GeSi3 (space group P2/m) by Tersoff (force field) → volume 20.6 Å³ per atom
rutile VO2 (space group P42/mnm) by CHGNet 0.3.0 (machine-learned potential) (remark: doubtful: it relaxed to a cell whose proportions differ from the given one's by over 8%) → volume 10.3 Å³ per atom [expt.: volume = 9.77 Å³/atom (diffraction)]
ordered Mg0.5Cd0.5Al0.5Ga1.5O4 (space group R3m) by LDA → volume 10.6 Å³ per atom
HfNi6Si6 (space group P6/mmm) by PBE → volume 12.3 Å³ per atom
V4CN3 (space group Pm-3m), -1.2% uniaxial strain along [001] by r2SCAN → volume 8.6 Å³ per atom
CsSrCl3 (space group P1) by PBE → volume 37.5 Å³ per atom
LiFeS2O8 (space group C2/m), pressurized to 4 GPa by PBEsol → volume 10.3 Å³ per atom
fluorite-type SiO2 (space group Fm-3m) by PBE → volume 8.0 Å³ per atom [expt.: SiO2 (P3221): volume = 12.56 Å³/atom (298 K, diffraction)]
Rb2CdF2Cl2 (space group P4/mmm) by rev-vdW-DF2 → volume 26.7 Å³ per atom
TaMoN2 (space group P6_3/mmc), (10-10) biaxial strain, ε = +1.5% by r2SCAN → volume 10.7 Å³ per atom
ordered Ga0.5Al0.5P0.5Sb0.5 (space group R3m) by PBE → volume 25.5 Å³ per atom
Al4Se3S (space group P3m1), +1.6% biaxial strain in the (0001) plane by PBE+D3(BJ) → volume 24.2 Å³ per atom
Zr3Si3N8 (space group Imm2) by PBE → volume 11.9 Å³ per atom
MgCdGe2O6 (space group R3) by PET-OMAD-S (machine-learned potential) → volume 10.5 Å³ per atom
GaN, (11-20) biaxial strain, ε = +1.2% by PET-MAD-S 1.6+D3(BJ) (machine-learned potential) → volume 11.5 Å³ per atom [expt.: unstrained GaN (P63mc): volume = 11.52 Å³/atom (diffraction)]
cubic perovskite KNbO3, (110) biaxial strain, ε = -0.75% by PBEsol → volume 12.7 Å³ per atom [expt.: unstrained KNbO3 (P4mm): volume = 12.98 Å³/atom (diffraction)]